PtC10N2H10Cl4 (C2/m): theory against experiment

Volume
- experiment: 11.74 Å³/atom (173 K, diffraction)
- calculated, r2SCAN+rVV10: 11.33 Å³/atom
- calculated, HSE06+D3(BJ): 11.48 Å³/atom
- calculated, r2SCAN+rVV10+SOC: 11.34 Å³/atom
- calculated, PET-MAD-S 1.6+D3(BJ) (machine-learned potential): 11.34 Å³/atom
- calculated, rVV10: 11.61 Å³/atom
- calculated, r2SCAN+D3(BJ): 11.43 Å³/atom